DFT results

In2PSb in C2/m, No. 12 | HSE12s (remark: without LO-TO splitting) | highest-frequency Γ mode without LO–TO splitting 183 cm⁻¹
alpha-ThSi2-type LaSi2 | HSE06 (remark: without LO-TO splitting) | highest-frequency Γ mode without LO–TO splitting 453 cm⁻¹
CdHgSeTe in Pmm2, No. 25 | r²SCAN (remark: without LO-TO splitting) | highest-frequency Γ mode without LO–TO splitting 168 cm⁻¹
Sr2CN2F2 in P-3m1, No. 164 | r2SCAN+D3(BJ) (remark: without LO-TO splitting) | highest-frequency Γ mode without LO–TO splitting 2126 cm⁻¹
NbNi2 in P6/mmm, No. 191 | HISS (remark: without LO-TO splitting) | highest-frequency Γ mode without LO–TO splitting 282 cm⁻¹
Ga2Al2N3P in Cmm2, No. 35 | PET-OMat-S (machine-learned potential) (remark: without LO-TO splitting) | highest-frequency Γ mode without LO–TO splitting 586 cm⁻¹
NbNiAl in F-43m, No. 216 | GGA-PBEsol (remark: without LO-TO splitting) | highest-frequency Γ mode without LO–TO splitting 329 cm⁻¹
VRu2 in Immm, No. 71, at the lattice parameters of VNi2 | GGA-PBEsol (remark: without LO-TO splitting) | highest-frequency Γ mode without LO–TO splitting 349 cm⁻¹
Bi2Se3 in R-3c, No. 167 | r²SCAN (remark: without LO-TO splitting) | highest-frequency Γ mode without LO–TO splitting 173 cm⁻¹ [experimental value: Bi2Se3 (rhombohedral tetradymite, R-3m): highest zone-centre phonon = 178.2 cm⁻¹ (single crystal, 10 K, Raman scattering)]
Ge3Te4 in R-3m, No. 166 | r2SCAN+rVV10 (remark: without LO-TO splitting) | highest-frequency Γ mode without LO–TO splitting 203 cm⁻¹
HfTaF6 in Fm-3m | GGA-PBEsol (remark: doubtful: a missing or small moment may come from starting with too little spin, or none; without LO-TO splitting) | highest-frequency Γ mode without LO–TO splitting 542 cm⁻¹
MgPtAl5 in P4/mmm, No. 123 | GGA-PBEsol (remark: without LO-TO splitting) | highest-frequency Γ mode without LO–TO splitting 328 cm⁻¹